First-principles data

| Formula | Space group | System | Theory | Remark | Result | lab value |
|---|---|---|---|---|---|---|
| Ti2InAl | P4/mmm | - | DFT-r2SCAN | - | heat of formation -0.36 eV/atom | - |
| PdY2As2 | P63mc, hexagonal | Ni_Pd defect, substituted fraction x = 1/8 | r²SCAN-L | doubtful: it includes the strain energy of another functional's geometry | energy of substitution 0.19 eV | - |
| PtRh2Sc3 | P4/mmm, tetragonal | - | AM05 | doubtful | electronic density of states near the Fermi level (within about 0.2 eV) 0.470 states/eV per atom | - |
| PtCs2P2 | C2/c, monoclinic | Se_P defect, substituted fraction x = 1/12 | MACE-MPA-0 (machine-learned potential) | - | energy of substitution -0.27 eV | - |
| BiZnCu | F-43m, cubic | (110) surface plane, 6.6 Å thick film | r²SCAN+SOC | - | WF 4.33 eV | - |
| CrW2Se4Te2 | P3m1, trigonal | - | DFT-HSE06 | not the ground state; doubtful | calculated widest gap in the density of states around EF 1.164 eV; calculated energy of the lowest unoccupied state relative to the highest occupied state 1.164 eV | - |
| Pt3Ti3Ge2Si | Imm2, orthorhombic | - | DFT-PBEsol | - | calculated widest gap in the density of states around EF 0.898 eV; calculated energy of the lowest unoccupied state relative to the highest occupied state 0.898 eV | - |
| RhLiRb2Br6 | P-3m1, trigonal | (10-10) surface plane, 18.9 Å thick film | DFT-HSE06 | - | calculated bandgap 3.06 eV | - |
| NbHf4N4 | I4/m, tetragonal | Vac_Hf^{0} defect, 36-atom cell, μi = μi(pure element) | DFT-r2SCAN | - | formation enthalpy 3.15 eV | - |
| La2ZnTiO6 | P21/c | - | DFT-HSE06 | - | calculated direct band gap 4.747 eV | band gap = 3.9 eV (powder, diffuse reflectance) |
| Tl3Sr5 | Fmmm, orthorhombic | Vac_Sr^{0} defect (site 1 of 3), Tl-rich limit, 32-atom supercell | DFT-PBEsol | - | formation enthalpy 0.85 eV | - |
| ZnRhSr | P4/nmm, tetragonal | (100) surface plane, 6.7 Å thick film | AM05 | doubtful: it includes the strain energy of another functional's geometry | E_surf 1.08 J m-2 | - |
| Pd8AuIn2 | C2/m | (001) surface, 12.1 Å film | r²SCAN+SOC | - | electronic density of states near the Fermi level (within about 0.2 eV) 0.588 states/eV per atom | - |
| PbNiK2N6O12 | Fm-3, cubic | Vac_K^{0} defect, 44-atom cell, μi = μi(pure element) | vdW-DF-cx | doubtful: it includes the strain energy of another functional's geometry | formation enthalpy 3.97 eV | - |
| GeS2 | Fdd2, orthorhombic | - | DFT-HSE06 | - | calculated direct band gap 3.604 eV | - |
| RhPoBr | C2/m, monoclinic | two-dimensional (2D) nanosheet, 1L | BEEF-vdW | - | cleavage energy Ecl 0.19 J m-2 | - |